rock-salt TaC: theory against experiment

Resistivity at 300 K. Calculations give 19.84 μΩ cm with r²SCAN, 15 μΩ cm with PBEsol + SOC, 15.03 μΩ cm with PBEsol and 19.83 μΩ cm with the Boltzmann equation for a metal (on r²SCAN's electron-phonon coupling, with PBEsol's spin-orbit correction). In the lab it is 30 μΩ cm (fcc, 293 K), 25 μΩ cm (298 K) and 24 μΩ cm (cubic face-centered).

Formation energy. Calculations give -0.636 eV/atom with SevenNet-0 (machine-learned potential), -0.705 eV/atom with r²SCAN+D4, -0.715 eV/atom with PBE0, -0.573 eV/atom with BEEF-vdW, -0.433 eV/atom with vdW-DF2, -0.611 eV/atom with B3LYP, -0.625 eV/atom with SevenNet-l3i5 (machine-learned potential), -0.688 eV/atom with r²SCAN, -0.676 eV/atom with PBEsol, -0.714 eV/atom with HSE06, -0.668 eV/atom with AM05, -0.64 eV/atom with SCAN, -0.688 eV/atom with WC and -0.647 eV/atom with PBE. Measurements give -144 kJ/mol, or -0.746 eV/atom (formation enthalpy), -142 kJ/mol, or -0.736 eV/atom (formation enthalpy, 298 K) and -35 kcal/mol, or -0.759 eV/atom (formation enthalpy, 298 K).

C44. Calculations give 182.7 GPa with PBEsol, 183 GPa with PBE+D3, 178 GPa with OFR2, 182.7 GPa with MS2, 178.7 GPa with PBE, 202 GPa with HSE06, 184 GPa with AM05, 189 GPa with LDA, 107.5 GPa with PET-OMAD-S (machine-learned potential), 191 GPa with r²SCAN, 197 GPa with PBE0, 176 GPa with BEEF-vdW, 175 GPa with revPBE and 193 GPa with r²SCAN+D4. Measurements give 153 GPa (B1, single crystal, ultrasonics).

Plasma energy. Calculations give 8.44 eV with r²SCAN, from the optical spectrum, 8.17 eV with rev-vdW-DF2, 8.412 eV with r²SCAN+SOC, 8.11 eV with PW91, 8.163 eV with PBE, 8.198 eV with optB86b-vdW, 8.217 eV with OFR2, 8.521 eV with SCAN, 8.44 eV with r²SCAN, 8.3 eV with PBEsol + SOC, 8.48 eV with r²SCAN+rVV10, from the optical spectrum, 8.245 eV with LDA, 8.273 eV with WC and 8.293 eV with PBEsol. Experiment gives 7.9 eV (fit to optical phase data).

Thermal expansion at 300 K. Calculations give 5.199 10⁻⁶/K with LDA, 6.2 10⁻⁶/K with r²SCAN, 6 10⁻⁶/K with r²SCAN, quasi-harmonic to first order, 5.17 10⁻⁶/K with PBEsol, 5.973 10⁻⁶/K with PBE and 6.095 10⁻⁶/K with PET-OMAD-S (machine-learned potential). In the lab it is 6.29 10⁻⁶/K (293 to 1373 K), 6.7 10⁻⁶/K (ceramic, mean up to this temperature) and 6.3 10⁻⁶/K (fcc).

Lattice constant a. Calculations give 4.449 Å with PBE0, 4.463 Å with r²SCAN, 4.479 Å with optB88-vdW, 4.443 Å with HSE06, 4.443 Å with r²SCAN0, 4.476 Å with r²SCAN-L, 4.484 Å with LAK, 4.477 Å with PBE, 4.414 Å with LDA, 4.444 Å with PBE+D3, 4.45 Å with vdW-DF-cx, 4.44 Å with PBEsol, 4.495 Å with RPBE and 4.454 Å with r²SCAN+rVV10. Experiment gives 4.455 Å (B1 (NaCl), MC_x), 4.455 Å (cubic), 4.453 Å (B1 (NaCl type)) and 4.454 Å (NaCl type, powder, 300 K, X-ray diffraction).